Calculations on ZrTiO4 (space group Cmmm) with PBEsol yield an a-axis length of 6.641 Å, a unit-cell edge length b of 6.707 Å, a unit-cell edge length c of 3.108 Å, a ρ of 4.873 g cm⁻³, a mean NN distance of 1.986 Å and an average bond length from Ti to its 6 closest atoms of 1.980 Å. In experiments on ZrTiO4 (orthorhombic, Pbcn), the density is 5.06 g/cm³.
Calculations on LaYO3 (space group C2/m) with LDA yield an a-axis length of 13.24 Å, a unit-cell edge length b of 3.729 Å, a unit-cell edge length c of 6.555 Å, a ρ of 6.491 g cm⁻³, a mean NN distance of 2.260 Å and a cell angle beta (conventional cell) of 119.3 deg.
Calculations on NbRu2Al (space group P4/mmm) with PBE yield an a-axis length of 3.112 Å, a unit-cell edge length c of 6.105 Å, a ρ of 9.043 g cm⁻³, a mean NN distance of 2.668 Å and a separation of the closest pair of atoms of 2.658 Å.
With PBEsol, we obtain for Nb2CO2Se (space group P21) an a-axis length of 5.890 Å, a unit-cell edge length b of 5.114 Å and a unit-cell edge length c of 6.548 Å.
With PBEsol, we obtain for Cu1 O4 Se1 (space group Cmcm, no. 63) an a-axis length of 5.495 Å, a unit-cell edge length b of 8.042 Å, a unit-cell edge length c of 6.479 Å, a ρ of 4.791 g cm⁻³, a mean NN distance of 1.721 Å and an average bond length from Se to its 4 closest atoms of 1.682 Å.
With PBE, we obtain for SnSi3 (space group P3m1) an a-axis length of 4.051 Å, a unit-cell edge length c of 6.732 Å, a ρ of 3.522 g cm⁻³, a mean NN distance of 2.436 Å and a shortest distance between non-H atoms of 2.374 Å.
With PBEsol, we obtain for a Zr_{Hf} center in C1 Hf1 N2 Ti2 (space group P-3m1, no. 164) (1 in 4) an a-axis length of 3.090 Å, a unit-cell edge length c of 7.474 Å, a mean dopant–neighbour distance over the 6 closest atoms of 2.218 Å and a ΔV_atom/V_atom of 0.262 %.
Calculations on an O_{C} center in C1 In4 N3 (space group Pm-3m, no. 221) (1 in 4) with PBEsol yield an a-axis length of 4.677 Å, a mean dopant–neighbour distance over the 6 closest atoms of 2.380 Å and a ΔV_atom/V_atom of -0.132 %.
With PBE, we obtain for a Sb_{Ge} center in Al2 Ge2 La1 (space group P-3m1, no. 164) (1 in 12) an a-axis length of 4.389 Å, a unit-cell edge length c of 6.980 Å, a mean dopant–neighbour distance over the 4 closest atoms of 2.767 Å and a ΔV_atom/V_atom of 1.925 %.
Calculations on HfMoFe2Sb2 (space group R3m) with PBEsol yield an a-axis length of 4.189 Å, a unit-cell edge length c of 20.37 Å, a ρ of 10.13 g cm⁻³, a mean NN distance of 2.482 Å and a separation of the closest pair of atoms of 2.381 Å.
Calculations on a Ti_{Sc} center in Nb3 Re2 Sc1 (space group Cm, no. 8) (1 in 6) with PBE yield an a-axis length of 9.290 Å, a unit-cell edge length b of 5.293 Å, a unit-cell edge length c of 5.465 Å, a mean dopant–neighbour distance over the 16 closest atoms of 3.163 Å and a ΔV_atom/V_atom of -0.505 %.
With PBEsol, we obtain for NaGaH4 (space group Cmcm) an a-axis length of 6.902 Å, a unit-cell edge length b of 6.271 Å and a unit-cell edge length c of 7.051 Å. Experiment gives it a = 7.024, b = 6.458, c = 7.046 Å (diffraction, on the paper's own axes).
Calculations on a Bi_{Te} center in ordered GaTe0.5Se0.5 (space group P-6m2, no. 187) (1 in 8) with PBE+D3(BJ) yield an a-axis length of 3.925 Å, a unit-cell edge length c of 16.31 Å, a mean dopant–neighbour distance over the 3 closest atoms of 2.740 Å and a ΔV_atom/V_atom of -0.116 %.
Calculations on Ag1 Au1 In1 (space group R3m, no. 160) with PBEsol yield an a-axis length of 3.086 Å, a unit-cell edge length c of 20.37 Å, a ρ of 12.45 g cm⁻³, a mean NN distance of 2.859 Å and a separation of the closest pair of atoms of 2.848 Å.
With PBEsol, we obtain for a Se_{Cl} center in ordered RbCl0.5I0.5 (space group P4/mmm, no. 123) (1 in 8) an a-axis length of 4.163 Å, a unit-cell edge length c of 8.192 Å, a mean dopant–neighbour distance over the 8 closest atoms of 3.550 Å and a ΔV_atom/V_atom of 0.888 %.
With r2SCAN, we obtain for an As_{Se} center in zinc-blende CdSe (space group F-43m, no. 216) (1 in 16) an a-axis length of 6.134 Å, a mean dopant–neighbour distance over the 4 closest atoms of 2.588 Å and a ΔV_atom/V_atom of -0.176 %.
Calculations on a P_{Se} center in ordered CdSe0.25Te0.75 (space group R3m, no. 160) (1 in 4) with r2SCAN yield an a-axis length of 4.531 Å, a unit-cell edge length c of 44.92 Å, a mean dopant–neighbour distance over the 4 closest atoms of 2.529 Å and a ΔV_atom/V_atom of -1.000 %.
Calculations on an Ag_{Mg} center in Lu2 Mg1 S4 (space group I4_1/amd, no. 141) (1 in 4) with PBEsol yield an a-axis length of 7.653 Å, a unit-cell edge length c of 10.93 Å, a mean dopant–neighbour distance over the 4 closest atoms of 2.485 Å and a ΔV_atom/V_atom of -0.095 %.
With r2SCAN, we obtain for a P_{N} center (next to 3 Hf and 3 Zr) in C1 Hf1 N2 Zr2 (space group P3m1, no. 156) (1 in 8) an a-axis length of 3.303 Å, a unit-cell edge length c of 8.088 Å, a mean dopant–neighbour distance over the 6 closest atoms of 2.461 Å and a ΔV_atom/V_atom of 4.257 %.
With PBEsol, we obtain for Fe2 Pd1 Pt1 (space group Pmmm, no. 47) an a-axis length of 2.677 Å, a unit-cell edge length b of 3.709 Å, a unit-cell edge length c of 5.364 Å, a ρ of 12.88 g cm⁻³, a mean NN distance of 2.649 Å and a separation of the closest pair of atoms of 2.646 Å.
Calculations on an As_{Se} center (next to 3 Hf) in Hf1 S3 Se1 Zr1 (space group P3m1, no. 156) (1 in 6) with PBE+D3(BJ) yield an a-axis length of 3.630 Å, a unit-cell edge length c of 23.23 Å, a mean dopant–neighbour distance over the 3 closest atoms of 2.685 Å and a ΔV_atom/V_atom of -0.944 %.
With PBEsol, we obtain for Al4 O7 Sr1 (space group C2/c, no. 15) an a-axis length of 13.09 Å, a unit-cell edge length b of 9.050 Å and a unit-cell edge length c of 5.549 Å. Experiment gives it a = 13.039, b = 9.011, c = 5.536 Å (crystal structure refinement, on the paper's own axes).
With r2SCAN, we obtain for a Cl_{O} center in Ba1 O4 W1 (space group C2/c, no. 15) (1 in 16) an a-axis length of 8.062 Å, a unit-cell edge length b of 12.79 Å, a unit-cell edge length c of 5.771 Å, a ⟨d_NN⟩ at the dopant site of 2.421 Å and a ΔV_atom/V_atom of 3.252 %.
Calculations on a Sb_{Sn} center (site 1 of 2) in ordered Sn0.75Ge0.25O2 (space group C2/m, no. 12) (1 in 12) with r2SCAN yield an a-axis length of 9.320 Å, a unit-cell edge length b of 6.271 Å, a unit-cell edge length c of 4.705 Å, a mean dopant–neighbour distance over the 6 closest atoms of 2.011 Å and a ΔV_atom/V_atom of 0.960 %.